DFT results

When BRh₃Sc (I4mm, No. 107) (non-spin-polarized) is calculated with r²SCAN, the cell volume per atom is 13.7 A^3/atom. When BRh3Sc (Pm-3m) is measured, the volume is 13.56 Å³/atom (diffraction).

When AgF₃Na (Cc, No. 9) is calculated with r²SCAN, the largest atom-resolved magnetic moment is 0.50 Bohr magnetons and the saturation magnetisation μ_0M_s is 0.00 T.

When NiS₆Ti₃ (R3̄, No. 148) is calculated with r²SCAN, the largest atom-resolved magnetic moment is 0.94 Bohr magnetons, the saturation magnetisation μ_0M_s is 0.02 T, the magnitude of the spin polarization at the Fermi level is 57 % and the energy gain of the FM state over the most stable alternative spin configuration is 14 meV per magnetic atom.

We ran r2SCAN+D4 on (NS2Cl4)2(SO4) (P1) and found that its total magnetic moment per atom is 0.00 μB/atom.